Calculated properties

Q: What does r²SCAN give for Ga8Pt6Ge(0001) surface [R-3] (10.5 Å film)?
A: The calculated VBM–CBM gap is 0.00 eV.

Task: estimate the vdW-DF2 result for a neutral La-on-Ag antisite in BaLaAgS3 [C2/m] (36-atom cell) (remark: doubtful: the moment doesn't fit the electron count, so bands are partly filled on this k-mesh).
Answer: net μ_spin per cell 1 μ_B and maximum site-projected spin moment 0.302 μ_B

Task: estimate the r²SCAN result for Al5AsTe4 [Immm].
Answer: bulk modulus K 61 GPa

Q: What does r2SCAN+D3(BJ) give for monoclinic ScNa3F6(001) surface (12.2 Å film)?
A: The specific surface energy is 0.63 J m⁻².

Task: estimate the r2SCAN+D4 result for Br substituting for S in CuBS2 [I-42d] (1 in 16) (remark: doubtful: it includes the strain energy of another functional's geometry).
Answer: substitution energy 2.25 eV

Task: estimate the GGA-PBEsol result for Fe(Co) in SnCoCuS4 [Imma] (1 in 4).
Answer: substitution energy 0.14 eV

Task: estimate the r2SCAN+D3(BJ) result for BaP2O4H4 [Ccce].
Answer: unit cell dimension a 6.266 Å and c-axis length 6.136 Å
Measurements on it find a = 6.239, b = 15.584, c = 6.173 Å (296 K, diffraction, on the paper's own axes).

Task: estimate the GW (G₀W₀@r2SCAN) result for sillimanite (Al2SiO5).
Answer: calculated largest spacing between adjacent energy levels near the Fermi level 8.143 eV and calculated energy separation between the highest filled and lowest empty states 8.143 eV
Experimentally, it has a band gap of 9.1 eV (single crystal, XPS valence edge plus core-level electron energy loss onset).

Task: estimate the PBEsol+SOC result for EuCl2 [Pnma].
Answer: total magnetic moment per atom 2.32 Bohr magnetons per atom

Q: What does r2SCAN-L give for LuPo [Fm-3m]?
A: The near-Fermi-level density of states (DOS, window half-width ≈ 0.2 eV) is 0.687 states/eV per atom and the mean Fermi speed is 6.771 10⁵ m/s.

Q: What does PBEsol+D3(BJ) give for the (010) surface of SrMgH4 [Cmc21] (13.3 Å film) (remark: doubtful: it includes the strain energy of another functional's geometry)?
A: The specific surface energy is 0.63 J m⁻².

Q: What does r²SCAN give for ordered Co3Ga2Sn1.5Ge0.5 [C2]?
A: The calculated VBM–CBM gap is 0.00 eV.

Q: What does HSE06 give for the (110) surface of Sr3BeN2O [P4/mmm] (7.9 Å film)?
A: The electron affinity (EA) is 1.59 eV.

Q: What does HSE06 give for NiWTi2(110) surface [P4/mmm] (6.6 Å film)?
A: The calculated VBM–CBM gap is 0.00 eV.

Q: What does r2SCAN+rVV10 give for NiNb2Si2 [Immm]?
A: The near-Fermi-level density of states (DOS, window half-width ≈ 0.4 eV) is 0.314 states/eV per atom.

Task: estimate the PET-OMat-S (machine-learned potential) result for Sn2Al2Sr3(100) surface [Immm] (6.7 Å film).
Answer: specific surface energy 0.72 J m⁻²

Q: What does OFR2 give for ZnCa(101) surface [Pm-3m] (10.2 Å film)?
A: The near-Fermi-level density of states (DOS, window half-width ≈ 0.2 eV) is 0.810 states/eV per atom.

Q: What does HSE06 give for RhMnHf2(110) surface [Fm-3m] (9.0 Å film)?
A: The calculated VBM–CBM gap is 0.00 eV.

Task: estimate the r²SCAN result for ordered Sn0.25Si0.75O2 [P3m1] (remark: doubtful: two programs disagree under PBEsol).
Answer: enthalpy of mixing ΔH_mix from the P63/mmc end members SiO2 and SnO2 62.24 meV/atom

Q: What does HSE06 give for a neutral S vacancy (4-fold site) in Bi5S8 [F-43m] (26-atom cell, Bi-rich) (remark: doubtful: it includes the strain energy of another functional's geometry)?
A: The formation energy E_f is -1.35 eV.

Task: estimate the HSE06 result for C(N) (next to 4 In) in AlIn2NP2 [P1] (1 in 4).
Answer: calculated energy separation between the highest filled and lowest empty states 0.000 eV

Q: What does r²SCAN give for a neutral Fe vacancy (8-fold site) in Fe3Co4Si [I4/mmm] (32-atom cell, from the pure elements)?
A: The formation energy E_f is 2.05 eV.

Task: estimate the rev-vdW-DF2 result for SbTe [P-3m1].
Answer: calculated energy separation between the highest filled and lowest empty states 0.015 eV

Q: What does HSE06 give for In5Sb2PS3 [Pmm2]?
A: The mean nearest-neighbour (NN) distance of phosphorus for a coordination number of 4 is 2.575 Å.

Q: What does r²SCAN give for Sc2C [P-3m1]?
A: The volume per atom is 18.0 Å3/atom.

Task: estimate the GGA-PBEsol result for In2Rh [I4/mcm] (remark: without LO-TO splitting).
Answer: highest phonon wavenumber at q = 0 (without LO–TO splitting) 229 1/cm

Q: What does HSE06 give for a neutral N vacancy (next to 1 Nb, 1 Ta and 4 Zr) in Zr4TaNb3N8 [Amm2] (32-atom cell, from the pure elements) (remark: doubtful: it includes the strain energy of another functional's geometry)?
A: The formation energy E_f is 3.09 eV.

Q: What does optB88-vdW give for TiSi3C4(010) surface [Cm] (7.8 Å film) (remark: doubtful: it includes the strain energy of another functional's geometry)?
A: The specific surface energy is 2.38 J m⁻².

Task: estimate the MS0 result for Sc5Sb2P2Se [C2/m].
Answer: near-Fermi-level density of states (DOS, window half-width ≈ 0.4 eV) 0.240 states/eV per atom

Q: What does MACE-MPA-0 (machine-learned potential) give for ordered AlP0.25As0.25Sb0.5 [Cm]?
A: The bulk modulus K is 66 GPa.

Task: estimate the HISS result for Zr2Ti2PdAu [I-4m2].
Answer: volume per atom 18.6 Å3/atom

Task: estimate the HSE06 result for the (110) surface of Mg4In3Ga2 [C2/m] (8.0 Å film) (remark: doubtful: it includes the strain energy of another functional's geometry).
Answer: specific surface energy 0.57 J m⁻²